tetragonal O3 Sr1 Ti1 (I4/mcm), in the SrZrO$_{3}$ lattice by DFT (r2SCAN) (remark: doubtful) => electron effective mass m* 0.72 mₑ [measured: unstrained O3 Sr1 Ti1 (I4/mcm): electron mass = 1.5 m_e (single crystal, quantum oscillations)]
cubic Cl6 Cs2 K1 Y1 (Fm$\bar{3}$m) by DFT (LDA) => electron effective mass m* 0.40 mₑ
triclinic Br4 Cd3 Cl2 (P$\bar{1}$) by rev-vdW-DF2 => electron effective mass m* 0.29 mₑ
trigonal Hf1 S1 Se1 (P3m1), biaxially strained by +3% in the (0001) plane by PBE+D3(BJ) => electron effective mass m* 0.61 mₑ
rhombohedral Al2 La1 O6 Y1 (R32), +2.4% [11$\bar{2}$0] uniaxial strain by DFT-PBEsol (remark: doubtful: the cells may differ in a second way, such as a distortion that only some of them made, so their differences needn't come from the stated change) => electron effective mass m* 1.09 mₑ
Pb2SnTiO6 (Fm-3m) by DFT-PBE => electron effective mass m* 0.31 mₑ
InGaS2 (R3m) by rVV10 => electron effective mass m* 0.14 mₑ
MoSSe (P-6m2), +3% uniaxial strain along [11-20], other dimensions held by rev-vdW-DF2 => electron effective mass m* 0.62 mₑ